## BrKPSc in R3m, #160
PBE results
mean atomic volume: 27.2 Å³ per atom

## Co4Ge2K in I4/mcm, #140
PBE results
mean atomic volume: 15.4 Å³ per atom

## Al3La2LuO9 in Cmmm, #65, at a pressure of 6 GPa
PET-OMat-S+D3(BJ) (machine-learned potential) results
mean atomic volume: 10.2 Å³ per atom

## Sb4SeTe5 in P1, #1, (010) in-plane biaxial strain of -0.5%
SevenNet-0+D3(BJ) (machine-learned potential) results
mean atomic volume: 30.4 Å³ per atom

## Cu2GaO4Sc in P312, #149, (0001) in-plane biaxial strain of -1.5%
PET-OMAD-S (machine-learned potential) results
mean atomic volume: 11.5 Å³ per atom

## HfO6SnSr2 in Fm-3m, #225
PBEsol results
mean atomic volume: 13.5 Å³ per atom

## B2 AlRu in Pm-3m
r2SCAN results
mean atomic volume: 13.3 Å³ per atom
experiment: volume = 13.39 Å³/atom (diffraction)

## AlFe2Mn in R-3m, #166, (11-20) in-plane biaxial strain of +1%
LDA results
mean atomic volume: 10.8 Å³ per atom

## Cl6S in Im-3m, #229
LDA results
mean atomic volume: 23.7 Å³ per atom

## alpha-AlF3 in R-3c
PBEsol results
mean atomic volume: 11.1 Å³ per atom
experiment: volume = 10.90 Å³/atom (diffraction)

## GeIn2O6Zn in R-3, #148
SevenNet-l3i5 (machine-learned potential) results
mean atomic volume: 11.6 Å³ per atom

## DyLiPd4 in F-43m, #216, (001) in-plane biaxial strain of -0.75%
PBEsol results
mean atomic volume: 17.0 Å³ per atom

## GaGe2Sb3Se4Te4 in Cm, #8
PET-OMAD-S (machine-learned potential) results
mean atomic volume: 27.3 Å³ per atom

## Ru2Ni in P-62m
PBEsol results
mean atomic volume: 12.4 Å³ per atom

## fluorite O2Th
LAK results
mean atomic volume: 15.1 Å³ per atom
experiment: volume = 14.63 Å³/atom (diffraction)

## Sr2ZnBi2 in Ibam
PBE+D3(BJ) results
mean atomic volume: 33.4 Å³ per atom